Calculated properties

crystal & space group & system & method & remark & result & experiment \\
\hline
AgZnGaTe$_3$ & I$\bar{4}$2d & (106) surface plane & r2SCAN meta-GGA & - & γ$_{surf}$ 0.33 J/m2 & - \\
Hf$_3$SiO$_8$ & I$\bar{4}$2m & - & crystal optics for second-harmonic generation (r2SCAN's bands, shifted to HSE06's gap) & - & shortest wavelength generated by phase-matched frequency doubling 357 nm; birefringence Δn at 1064 nm 0.053; Poynting-vector walk-off ρ (optimal PM direction, λ = 1064 nm) 1.6 degrees & - \\
CaMg$_4$Ag$_2$ & P4$_2$/mnm & - & r2SCAN with the coupling to phonons & - & γ (r2SCAN, with SOC correction if any) 7.98 mJ/(mol K²) & - \\
Cu$_2$BeSiS$_4$ & I$\bar{4}$2m & - & DD-r2SCANH with spin-orbit coupling & - & minimum direct energy gap less the fundamental gap with the dielectric-dependent hybrid DD-r²SCANH 0.16 eV & - \\
Y$_3$Mg$_5$ & Cmmm & - & r2SCAN meta-GGA & - & magnetic moment 0.00 μ_B/atom & - \\
Li$_2$HfN$_2$ & P$\bar{3}$m1 & - & HSE06 hybrid DFT & - & computed minimum vertical gap between the valence and conduction bands 3.87 eV & - \\
La$_2$Ni$_4$CuSb$_3$ & P$\bar{4}$m2 & (103) surface plane, spin-restricted & r2SCAN meta-GGA & - & γ$_{surf}$ 1.14 J/m2 & - \\
Ac2SnTe & I41/amd & - & r2SCAN+rVV10 & without scattering by electrons; metallic, and in good metals electrons carry most of the heat; the lattice part leaves out scattering by electrons, so may be too high & r2SCAN phonon thermal conductivity in the a direction at room temperature from Boltzmann transport theory 12.33 W/m-K; r2SCAN lattice thermal conductivity κ$_L$ in the b direction at room temperature from the phonon Boltzmann equation 12.33 W/m-K; lattice thermal conductivity along the c axis at room temperature (BTE, r2SCAN) 8.38 W/m-K; isotopically pure average lattice thermal conductivity at room temperature (r2SCAN, BTE) 11.13 W/m-K; r2SCAN Boltzmann-transport lattice thermal conductivity κ$_l$ along the best-conducting direction at room temperature 12.33 W/m-K & - \\
La$_2$Sn$_2$O$_7$ & P$\bar{1}$ & (010) surface plane & r2SCAN meta-GGA & - & γ$_{surf}$ 0.82 J/m2 & - \\
GdScO$_3$ & Pnma & - & r2SCAN meta-GGA & - & volume per atom 12.5 Å^3/atom & volume 12.47 Å³/atom (diffraction) \\
MnZrO$_3$ & R$\bar{3}$ & temperature: 300 & r2SCAN+U & without scattering by spins & r2SCAN+U Boltzmann-transport lattice thermal conductivity κ$_l$ along the highest-κ direction at room temperature 6.79 W/m-K; average lattice thermal conductivity of the isotopically pure crystal at room temperature (BTE, r2SCAN+U) 6.50 W/m-K; lattice thermal conductivity along the a axis at room temperature from the Boltzmann transport equation with r2SCAN+U 6.79 W/m-K; r2SCAN+U phonon thermal conductivity in the b direction at room temperature from the Boltzmann transport equation 6.79 W/m-K; lattice thermal conductivity along the c axis at room temperature (BTE, r2SCAN+U) 5.83 W/m-K & - \\
Hf$_3$Nb$_2$B$_6$ & Cmmm & - & r2SCAN meta-GGA & - & G-modulus 202 GPa; Young modulus 473 GPa & - \\
Sc$_3$TaRu$_4$ & I4/mmm & (104) surface plane & r2SCAN meta-GGA & - & γ$_{surf}$ 2.52 J/m2 & - \\
Sc$_3$Ge$_4$ & Cmcm & wavelength: 633, thickness: 10 & DFT (PBEsol) & - & color coordinate b* -1; chroma √(a*² + b*²) 1; solar-weighted absorptance of a planar surface 44 %; visible light transmittance of a film 10 nm thick 22 %; width of the hyperbolic energy window 0.00 eV; difference in reflectivity between polarization directions at a wavelength of 633 nm 6 points & - \\
Ca$_5$In$_2$Sb$_6$ & Pbam & - & r2SCAN+rVV10 & - & magnetic moment 0.00 μ_B/atom & - \\
ZnSiP$_2$ & P$\bar{4}$m2 & - & r2SCAN meta-GGA & - & formation enthalpy -0.36 eV/atom & ZnSiP2 (I-42d): formation enthalpy -123.9 kJ/mol \\